Simulation summary

BaCaSbH (P63mc)
functional: DFT (PBEsol)
computed smallest valence-to-conduction band gap at the same k-point: 1.605 eV

Cd2Zn2TeS3 (Cm)
functional: hybrid DFT (HSE06)
computed smallest valence-to-conduction band gap at the same k-point: 1.815 eV
directionally averaged hole effective mass (harmonic mean): 0.333 m_e

C2H8FN4O4P (Cc), -1.5% uniaxial strain along [001]
functional: DD-RSH-CAM
computed smallest valence-to-conduction band gap at the same k-point: 9.651 eV

C2H6Zn (P21/c)
functional: DFT-LDA
computed smallest valence-to-conduction band gap at the same k-point: 4.460 eV

CdI2-type HfS2, -1% [0001] uniaxial strain
functional: HSE06+D3
computed smallest valence-to-conduction band gap at the same k-point: 2.827 eV
directionally averaged hole effective mass (harmonic mean): 0.782 m_e
strain energy: 0.322 meV per atom
uniaxial stress σ (positive in tension): -0.263 GPa

Sr2LaTaO6 (R-3)
functional: hybrid DFT (HSE06)
computed smallest valence-to-conduction band gap at the same k-point: 5.469 eV
median ħω of optical transitions: 10.22 eV

MgZn5Se2Te4 (P3m1), +1.5% uniaxial strain along [1-100]
functional: DFT (PBEsol)
computed smallest valence-to-conduction band gap at the same k-point: 0.660 eV

C40H42 (P-1), under 1 GPa
functional: HSE06+D3(BJ)
computed smallest valence-to-conduction band gap at the same k-point: 2.204 eV
experiment: C40H42 (P-1): optical gap = 2.47 eV (film, optical absorption onset)

CaZrSiGeO7 (P1), (001) biaxial strain, ε∥ = -2.4%, ε⊥ = 0
functional: hybrid DFT (HSE06)
computed smallest valence-to-conduction band gap at the same k-point: 6.716 eV
half-trace of the in-plane stress tensor (compression negative): -7.976 GPa

MoOF4 (C2/c)
functional: rVV10
computed smallest valence-to-conduction band gap at the same k-point: 3.671 eV

InGaS3 (P61), under biaxial strain of +2% in the (0001) plane
functional: hybrid DFT (HSE06)
computed smallest valence-to-conduction band gap at the same k-point: 3.257 eV
strain energy: 2.703 meV per atom
half-trace of the in-plane stress tensor (compression negative): 0.955 GPa
experiment: unstrained InGaS3 (P61): band gap = 2.73 eV (imaging spectroscopic ellipsometry)

Li8Ba2Bi3Sb (Pm)
functional: hybrid DFT (HSE06)
computed smallest valence-to-conduction band gap at the same k-point: 0.890 eV

C6H10S6 (C2), under 6 GPa
functional: HSE06+D3(BJ)
computed smallest valence-to-conduction band gap at the same k-point: 2.326 eV
directionally averaged hole effective mass (harmonic mean): 1.887 m_e

beta-PbO (Pbcm)
functional: DD-RSH-CAM
computed smallest valence-to-conduction band gap at the same k-point: 3.564 eV
experiment: PbO (P4/nmm): smallest direct gap = 2.84 eV (300 K, optical absorption)

C4H9Cl2F3O3PTeSb (P21/c)
functional: rVV10
computed smallest valence-to-conduction band gap at the same k-point: 2.023 eV

SrPbSn2O6 (I-42m)
functional: WC
computed smallest valence-to-conduction band gap at the same k-point: 2.006 eV

Li2HgGeS2Se2 (Fmm2), under biaxial strain of +2% in the (001) plane
functional: hybrid DFT (HSE06)
computed smallest valence-to-conduction band gap at the same k-point: 2.010 eV
directionally averaged hole effective mass (harmonic mean): 0.617 m_e
strain energy: 3.431 meV per atom
half-trace of the in-plane stress tensor (compression negative): 1.170 GPa

Rb2CaMgSb2 (P-4m2), on the lattice of Rb2CaMgBi2
functional: DFT (r2SCAN)
computed smallest valence-to-conduction band gap at the same k-point: 1.533 eV

C26H17I2NO4 (P-1)
functional: HSE06+D3(BJ)
computed smallest valence-to-conduction band gap at the same k-point: 3.893 eV

AgIn3As2Te2 (P-4m2), [001]–[100] shear strain: +2.25%
functional: PBE0
computed smallest valence-to-conduction band gap at the same k-point: 0.771 eV

Rb2Ag2ZrSe4 (C222), under 2 GPa
functional: TASK
computed smallest valence-to-conduction band gap at the same k-point: 2.875 eV

BaCa5ZrO8 (Immm), lattice fixed to that of BaSr5ZrO8
functional: r²SCAN0
computed smallest valence-to-conduction band gap at the same k-point: 5.689 eV

InAl5As3P3 (P3m1), uniaxial [11-20] strain of -2.25%, laterally clamped
functional: DFT (r2SCAN)
computed smallest valence-to-conduction band gap at the same k-point: 1.691 eV

LiBaCoH6 (F-43m)
functional: WC
computed smallest valence-to-conduction band gap at the same k-point: 1.837 eV